Calculated properties

compound	symmetry	functional	remark	result	lab value
rock salt CoO	-	GGA-PBE	-	volume 9.2 Å^3/atom	volume 9.68 Å³/atom (diffraction)
bcc Cr	-	vdW-DF2	-	volume 12.4 Å^3/atom	volume 11.99 Å³/atom (diffraction)
β-NaBH4	P42/nmc, tetragonal	B3LYP	in the model cell's axes, which needn't be the real crystal's	second-order elastic constant C11 34.1 GPa; second-order elastic constant C12 5.3 GPa; second-order elastic constant C13 12.5 GPa; second-order elastic constant C33 37.5 GPa; second-order elastic constant C44 8.7 GPa; second-order elastic constant C66 4.1 GPa	-
bcc V	-	PBEsol, Reuss's bound at 300 K, on the crystal relaxed again in that	-	bulk modulus B 191 GPa	bulk modulus 154 GPa (isothermal, K' fixed at ultrasonic value, high-pressure X-ray diffraction)
AlVTe2O8	P21/c	optB86b-vdW	-	formation enthalpy -1.96 eV atom⁻¹	-
β-FeSO4	-	BLYP	-	lattice parameter a 8.860 Å; b-axis length 7.026 Å; c 4.939 Å	a = 8.704, b = 6.801, c = 4.787 Å (293 K, diffraction, on the paper's own axes)
cubic Co3Al2Si3O12	Ia-3d, cubic	B3LYP	-	spin moment per Co atom 2.67 μ_B	-
monoclinic barium indium oxide BaIn2O4	P21/c, monoclinic	MS2	-	formation enthalpy -1.92 eV atom⁻¹	-
monoclinic thallium mercury selenide Tl2Hg3Se4	C2/c, monoclinic	OFR2	-	calculated smallest direct gap 1.22 eV	optical gap 1.57 eV (at an unstated temperature)
CaC2	I4/mmm	HSE	-	volume 16.0 Å^3/atom	CaC2 (P-1): volume 16.32 Å³/atom (diffraction)
alpha-AlO(OH)	-	r2SCAN0	-	isotropic modulus of rigidity 127 GPa; isotropic Young's modulus 302 GPa; isotropic Poisson's ratio 0.189; second-order elastic constant C11 361 GPa; second-order elastic constant C12 101 GPa; second-order elastic constant C13 73.6 GPa	shear modulus 117.2 GPa (by Brillouin spectroscopy, on a single crystal)
cubic manganese silicide Mn3Si	Fm-3m, cubic	optB86b-vdW	-	volume 10.9 Å^3/atom	volume 11.71 Å³/atom (diffraction)
orthorhombic Ag2SO4	Fddd	GGA-PBEsol	-	volume 13.6 Å^3/atom	volume 13.40 Å³/atom (diffraction)
tetragonal NbIr intermetallic	P4/mmm, tetragonal	rVV10	-	formation enthalpy -0.53 eV atom⁻¹	-
cubic Laves phase LaAl2	Fd-3m	r2SCAN+D4	-	isotropic modulus of rigidity 49.4 GPa; isotropic Young's modulus 121 GPa; isotropic Poisson's ratio 0.220; second-order elastic constant C11 150 GPa; second-order elastic constant C12 32.4 GPa; second-order elastic constant C13 32.4 GPa	C11 144 GPa
tetragonal BaWO4	-	BLYP	-	highest Γ phonon frequency (with NAC) 887 cm⁻¹	-